DFT results

grattarolaite (Fe3PO7) (space group R3m) by HSEsol (remark: not the ground state) → magnetization M 1.36 μ_B/atom
FeCo2CSn (space group P4/mmm) by DFT-r2SCAN → magnetization M 0.65 μ_B/atom
BaCoPdAs2 (space group I-4m2) by PW91 (remark: not the ground state; doubtful) → magnetization M 0.32 μ_B/atom
Ba2HfMnO6 (space group P4/mmm), constrained to the Ba2TiMnO6 lattice by DFT-PBEsol → magnetization M 0.30 μ_B/atom
hexagonal ferrous telluride (space group P63/mmc) by DFT (LDA) → magnetization M 0.69 μ_B/atom
Sr2RuZrO6 (space group I4/m) by DFT-PBEsol → magnetization M 0.20 μ_B/atom
ordered Mn3Sn0.5Ge0.5C (space group P4/mmm), under uniaxial strain of +2% in the [001] direction by DFT-PBE → magnetization M 0.68 μ_B/atom; vs experiment: unstrained Mn3Sn0.5Ge0.5C (alloy, Pm-3m): saturation moment per atom 0.144 μB (1.8 K, isothermal magnetization M(H))
quadruple perovskite SrCu3Ru4O12 by DFT-PBEsol → magnetization M 0.00 μ_B/atom